Simulation summary

- sulfur trioxide (SO3) [I-42d], (110) slab: DFT (r2SCAN) surface formation energy 0.02 J/m^2
- CoZr7Br6 [R-3]: DFT (r2SCAN) mass density 5.49 g/cm^3, energy relative to competing phases 223 meV atom⁻¹, energy of cohesion 4.58 eV atom⁻¹
- ZrSc3CsS6 [P21/m]: DFT (r2SCAN) magnetic moment per atom 0.00 μB per atom
- ReWLaBaN6 [R3]: DFT (r2SCAN) mass density 8.93 g/cm^3
- V4TiMgO9 [P-3]: hybrid DFT (HSE06) (remark: the magnetic order is undecided) magnetic moment per atom 0.00 μB per atom
- SnCu12Ca3O16 [C2/m]: hybrid DFT (HSE06) (remark: the magnetic order is undecided) magnetic moment per atom 0.06 μB per atom
- MgZrO3 [R3c]: hybrid DFT (HSE06) volume per atom 11.4 Å³/atom
- Ag2MgSn2Cl8 [P-1]: r2SCAN+rVV10 ΔH_f -1.25 eV atom⁻¹
- Ba3GeO5 [P4/ncc]: hybrid DFT (HSE06) volume per atom 17.7 Å³/atom
- SnLa [Cmcm]: DFT (r2SCAN) incompressibility 59 GPa
- BiGd2O2 [I4/mmm]: DFT (r2SCAN) G-modulus 35 GPa, elastic modulus 91 GPa
- CsNaAgSb [P-3m1]: r2SCAN+rVV10 area fraction of the dominant facet family in the Wulff shape 68 %, equilibrium morphology flatness 4.33, elongation of the equilibrium morphology 1, ΔE_f (5 nm particle) -0.325 eV atom⁻¹
- Mo3InO6 [P-62m]: DFT (r2SCAN) ΔH_f -1.77 eV atom⁻¹
- Ca3Si2Te6 [P-31c]: DFT (r2SCAN) G-modulus 16 GPa, elastic modulus 39 GPa
- Ga2IrMn (112) surface [I4/mmm]: DFT (r2SCAN) surface formation energy 1.04 J/m^2
- TaMg2LaO6 [P42/n]: DFT (r2SCAN) (remark: without LO-TO splitting) maximum zone-center phonon frequency (no LO-TO splitting) 761 1/cm
- Rb2BaPt2(CN)8 [P4/mmm]: hybrid DFT (HSE06) calculated minimum direct band gap 3.15 eV, bandgap calculated with spin–orbit coupling (SOC) 2.96 eV, mass density 3.41 g/cm^3, energy relative to competing phases 39 meV atom⁻¹
- NbO(PO4) [Pca21]: DFT (r2SCAN) G-modulus 54 GPa, elastic modulus 123 GPa
- ZnHg6TiMg8 [Pmm2]: DFT (r2SCAN) incompressibility 58 GPa
- WBS4 (001) surface [P1]: band alignment (HSE06, as a correction to r2SCAN+rVV10) band-edge margin for hydrogen production at pH 7 with the HSE06 hybrid functional 0.60 eV, depth of the valence band edge below the water oxidation level at pH 7 with the HSE06 hybrid functional 0.67 eV, min(HER margin, OER margin) at pH = 7 (HSE06, most stable surface) 0.60 eV
- CaGdSc4O8 [Pmn21]: DFT (r2SCAN) magnetic moment per atom 0.00 μB per atom
- Th2CN [R-3m]: r2SCAN+rVV10 mass density 11.14 g/cm^3, energy of cohesion 7.44 eV atom⁻¹, density of states at the Fermi energy 0.311 per eV per atom
- TlIn3(BO3)4 [R-3c]: r2SCAN+rVV10 volume per atom 10.7 Å³/atom
- MoSc3O6 [R-3]: r2SCAN+U incompressibility 185 GPa
- Zr2BaGeO [P4/nmm]: DFT (r2SCAN) (remark: the magnetic order is undecided) highest magnetic moment on any atom 0.07 μ_B, J_s 0.02 T, absolute DOS spin polarization at E_F 1 %, energy of the lowest non-ferromagnetic order relative to the ferromagnetic state 1 meV per magnetic atom
- ZnO [Immm], (100) surface: DFT (r2SCAN) work function Φ 4.73 eV; vs lab value: ZnO (P63mc): work function = 4.4 eV ((100) face, 100 K, photoemission)
- BiNaKRbTe3 (110) surface [P213]: r2SCAN+rVV10 surface formation energy 0.30 J/m^2
- Mg4Y4Nd8O20BrCl3 [P1]: r2SCAN+rVV10 G-modulus 54 GPa, elastic modulus 136 GPa
- Ti5C4O2 [C2/m]: DFT (r2SCAN) magnetic moment per atom 0.00 μB per atom
- Zn3Ga2Ge3As8 [P-4]: r2SCAN+rVV10 volume per atom 22.3 Å³/atom
- SnHgCuAgS4 [I-4]: hybrid DFT (HSE06) calculated band-gap energy 0.83 eV
- Hf3Bi2N2 [P63/mmc]: DFT (r2SCAN) calculated band-gap energy 0.00 eV